First-principles data

compound; symmetry; system; method; remark; result; expt.
orthorhombic perovskite NaMnF3; -; -; DFT (LDA); -; "a 5.628 angstrom; unit-cell edge length b 7.759 angstrom; cell parameter along the c axis 5.371 angstrom"; a = 5.747, b = 8.004, c = 5.548 Å (diffraction, on the paper's own axes)
A15 V3Ge; Pm-3n; -; DFT-PBEsol; -; a 4.705 angstrom; a = 4.769 Å (beta-W type (A15), X-ray diffraction)
tetragonal perovskite BaTiO3; -; -; r2SCANh; -; calculated minimum direct band gap 3.57 eV; smallest direct gap = 3.05 eV (tetragonal, single crystal, 298 K, from k^2 extrapolation, optical absorption edge)
B11 TiAu; P4/nmm; -; OFR2; -; mean atomic volume 16.5 Å3/atom; TiAu (Pm-3m): volume = 17.23 Å³/atom (diffraction)
CaMg2Bi2; P-3m1; on the r2SCAN+rVV10 structure; G0W0 and the Wannier-Mott model, for the lowest exciton, which may be dark or indirect; with the binding by the Wannier–Mott model; calculated optical band gap energy 1.47 eV; -
FeBr2; P-3m1; -; r2SCAN0; -; E_f -1.20 eV per atom; formation enthalpy = -248.95 kJ/mol (298.15 K)
Tl2Hg3Te4; C2/c; -; BEEF-vdW; -; E_f -0.14 eV per atom; -
KSbSe2; P-1; cell and ions relaxed in r2SCAN+rVV10; HLE17; -; calculated minimum direct band gap 1.88 eV; -